crystal	space group	system	theory	calculated bandgap energy [eV]	experimental value
MgZnO2	R-3m	+1.8% shear strain between [0001] and [11-20]	optB86b-vdW	2.71	MgZnO2 (alloy, P63mc): band gap 4.5 eV (film)
intermetallic AgIr7	#123	-	WC	0.00	-